Computed values

Nb3Ni2 (I4/mmm) / HSE06 hybrid DFT / computed energy band gap 0.00 eV
MnNi$_2$Zn$_4$ (R$\bar{3}$m) / MACE-MPA-0 (machine-learned potential) / E$_f$ -0.14 eV per atom
Hf2Ta3VC6 (P-3m1) / MS1 / mean atomic volume 11.1 Å³/atom
GaAl$_3$P$_2$Bi$_2$ (R3m) / SevenNet-0 (machine-learned potential) / G$_{VRH}$ 17.41 GPa / polycrystalline Young's modulus (Hill) 46.26 GPa / elastic modulus C$_{11}$ 66.95 GPa / elastic modulus C$_{12}$ 29.59 GPa / elastic modulus C$_{13}$ 34.06 GPa / elastic modulus C$_{33}$ 78.04 GPa
In$_2$GaAsSb$_2$ (P$\bar{4}$m2), at 4 GPa / HSE06 hybrid DFT / computed min. direct gap 0.562 eV
GaBr2I (P-1), at 8 GPa / BEEF-vdW / computed min. direct gap 2.299 eV
Sn$_2$HfSiO$_8$ (C2/m) / DFT (PBEsol) / v$_t$ (polycrystal) 3.859 km/s / elastic Debye temperature θ$_D$ 575.1 K
BaScCuS$_3$ (Cmcm) / vdW-DF2 / computed energy band gap 0.90 eV [observed: band gap = 2.06 eV (powder, diffuse reflection spectroscopy)]
GaBNSb (P3m1), +3.6% biaxial strain in the (0001) plane / r2SCAN meta-GGA / e-ph resistivity at 300 K (I ∥ ab) 47.82 μΩ-cm / phonon contribution to the c-axis resistivity at 300 K 117.4 μΩ-cm / electron-phonon mass enhancement parameter λ 0.390 / electron MFP at 300 K 7.937 nm
HfPdSi (P-6m2) / vdW-DF3-opt1 / density of states within about 0.4 eV of the Fermi energy 0.390 states/eV per atom
MoReSi (P$\bar{6}$2m) / DFT (PBEsol) / density of states within about 0.2 eV of the Fermi energy 0.510 states/eV per atom / G$_{VRH}$ 75.58 GPa / polycrystalline Young's modulus (Hill) 208.6 GPa / elastic modulus C$_{11}$ 375.5 GPa / elastic modulus C$_{12}$ 313.1 GPa / elastic modulus C$_{13}$ 190.5 GPa
NbRh$_5$ (Cmmm), +2.4% biaxial strain in the (001) plane, other dimensions held / PET-OMAD-S (machine-learned potential) / frequency of the lowest Γ-point optical mode (negative values denote imaginary frequencies) 126.8 cm-1
Zn5S3Te2 (C2), -1.5% uniaxial strain along [010] / DFT-LDA / mean atomic volume 21.7 Å³/atom
Al$_2$B$_3$N$_5$ (I$\bar{4}$m2) / DD-PBE0 / computed energy band gap 4.27 eV
SnHg$_2$Zn$_2$Te$_5$ (R3m) / HSE06 hybrid DFT / computed energy band gap 0.75 eV
Cr$_2$Tl (I4/mmm) / PET-OMat-S (machine-learned potential) / G$_{VRH}$ 41.02 GPa / polycrystalline Young's modulus (Hill) 107.4 GPa / elastic modulus C$_{11}$ 165.3 GPa / elastic modulus C$_{12}$ 65.05 GPa / elastic modulus C$_{13}$ 78.52 GPa / elastic modulus C$_{33}$ 95.49 GPa
cubic KTO, +1.2% shear strain between [110] and [001] / r2SCAN meta-GGA / elastic strain energy 0.616 meV per atom / σ$_{shear}$ 1.292 GPa
Hf$_4$NiSi (I422) / r2SCAN meta-GGA / ρλ figure of merit for c-axis transport 13.44 10⁻¹⁶ Ω m²
W$_3$Rh (Pm$\bar{3}$m) / MS0 / mean atomic volume 15.1 Å³/atom
Cd$_3$Hg$_2$Zn$_3$S$_8$ (P3m1), -3% biaxial strain in the (0001) plane / DFT (PBEsol) / elastic strain energy 13.41 meV per atom / mean in-plane stress σ$_∥$ (positive = tensile) -3.215 GPa
BaPdCuGa (R3m) / DFT-LDA / density of states within about 0.2 eV of the Fermi energy 0.641 states/eV per atom / avg. Fermi velocity v$_F$ 5.026 10⁵ m/s
GaP3 (R-3m) / optB88-vdW / density of states within about 0.2 eV of the Fermi energy 0.148 states/eV per atom
InB$_4$N$_5$ (Imm2) / SCAN+rVV10 / computed energy band gap 2.24 eV
CaLa$_2$CoNi (Pm) / DFT (PBEsol) / density of states within about 0.4 eV of the Fermi energy 0.929 states/eV per atom / Γ-point frequency of the computational cell's topmost phonon branch 170.2 cm-1 / energy of mixing ΔE$_{mix}$ (reference states: CaLa$_2$Ni$_2$ and CaLa$_2$Co$_2$, both in space group Cmmm) 2.949 meV per atom
Zn$_3$GaN$_4$ (P$\bar{4}$3m) / HSE06 hybrid DFT / B$_0$ 147 GPa
BeInAlSe$_4$ (I$\bar{4}$) / r2SCAN meta-GGA / mean atomic volume 24.3 Å³/atom
CaB2C2 (Pnnm) / DFT (PBEsol) / elastic Debye temperature θ$_D$ 944.3 K
NaLi2BiI6 (R3), +3% biaxial strain in the (0001) plane, other dimensions held / DFT (PBEsol) / low-frequency dielectric constant 14.9
AuAsO4 (I-4) / PET-MAD-S 1.6 (machine-learned potential) / frequency of the lowest Γ-point optical mode (negative values denote imaginary frequencies) 170.8 cm-1 / isotropic average of the lattice thermal conductivity tensor at 300 K 18.42 W m⁻¹ K⁻¹ / in-plane (⊥ c) lattice thermal conductivity at 300 K 24.58 W m⁻¹ K⁻¹ / phonon thermal conductivity along the c-axis at 300 K 6.106 W m⁻¹ K⁻¹ / average lattice thermal conductivity of the isotopically pure crystal at 300 K 18.43 W m⁻¹ K⁻¹
KPbIrH$_6$ (F$\bar{4}$3m) / HSE06 hybrid DFT / mean atomic volume 12.7 Å³/atom
ScZn3InO6 (R3m) / PET-MAD-S 1.6+D3(BJ) (machine-learned potential) / elastic modulus C$_{44}$ 44.88 GPa / Poisson's ratio (Voigt–Reuss–Hill average) 0.356 / aggregate compressional wave velocity V$_P$ 6.312 km/s / v$_t$ (polycrystal) 2.987 km/s / elastic Debye temperature θ$_D$ 432.7 K
Sn$_2$Si (P$\bar{3}$m1) / DFT (PBEsol) / density of states within about 0.2 eV of the Fermi energy 0.173 states/eV per atom